Computed values

Q: What does PBE give for Au₂Ni₃Sn₂ in Cm (-1.6% uniaxial strain along [010])?
A: The density of electronic states g(E) within roughly 0.2 eV on either side of the Fermi level is 0.650 states/eV per atom, the E_strained − E_unstrained is 0.989 meV/atom and the σ (uniaxial, tension positive) is -1.127 GPa.

Task: estimate the vdW-DF2 result for Ba₂CaWS₆ in I4/m (+1% biaxial strain in the (100) plane).
Answer: E_strained − E_unstrained 1.402 meV/atom and average in-plane normal stress (+ tensile, − compressive) 0.824 GPa

Q: What does PW91 give for cubic NbN (on the lattice of HfN)?
A: The density of electronic states g(E) within roughly 0.2 eV on either side of the Fermi level is 0.568 states/eV per atom, the G_H is 95.81 GPa, the E_VRH is 250.4 GPa, the single-crystal elastic constant C11 is 428.7 GPa, the single-crystal elastic constant C12 is 109.6 GPa and the single-crystal elastic constant C44 is 67.22 GPa.
When unstrained NbN (Fm-3m) is measured, the shear modulus is 165 GPa (Voigt average of elastic constants measured by neutron scattering), the C11 is 608 GPa (295 K, neutron scattering), the C12 is 134 GPa (295 K, neutron scattering) and the C44 is 117 GPa (295 K, neutron scattering). When unstrained NbN (cubic, Fm-3m) is measured, the Young's modulus is 360 GPa (298 K).

Task: estimate the GW (G0W0@PBE) result for wurtzite GaN (+2.4% biaxial strain in the (11-20) plane).
Answer: calculated VBM–CBM gap 2.40 eV
When unstrained GaN (wurtzite, P63mc) is measured, the band gap is 3.4 eV (at Γ).

Q: What does GFN1-xTB (tight binding) give for W4S5Se3 in Cm (Cm order with 35% unlike pairs)?
A: The total energy with respect to the Cm configuration with 50% unlike-atom pairs is 1.667 meV/atom.

Q: What does SevenNet-l3i5 (machine-learned potential) give for La₂O₂Te in I4/mmm?
A: The average volume per atom is 22.6 Å³/atom.
In the lab, it shows a volume of 22.13 Å³/atom (diffraction).

Q: What does PW91 give for CuPt-type GaSb₀.₅As₀.₅?
A: The density of electronic states g(E) within roughly 0.2 eV on either side of the Fermi level is 0.034 states/eV per atom.

Q: What does HSE06@PBE give for a sheet of SnSiS2Se2 (+1.2% biaxial strain in its plane)?
A: The calculated minimum direct band gap is 1.357 eV.

Q: What does PBEsol give for Sc2InN3 in Immm (+6.75% shear strain between [100] and [010])?
A: The lowest ω_opt(Γ) (< 0 if imaginary) is 130.1 cm-1.

Task: estimate the PBE result for IrPtO₄ in Cmmm (-1% uniaxial strain along [100]).
Answer: distance from oxygen to the furthest atom in its first coordination sphere 2.042 angstrom and mean strain normal to the load axis 0.179 %

Q: What does PW91 give for a nanosheet of In₂GaSe₂S (+1.5% uniaxial strain along a shortest lattice vector)?
A: The CBM depth below vacuum is 4.50 eV.

Task: estimate the r2SCAN result for Bi3Sb3Se4S2 in P3m1 (at 4.5 GPa).
Answer: density of electronic states g(E) within roughly 0.4 eV on either side of the Fermi level 0.129 states/eV per atom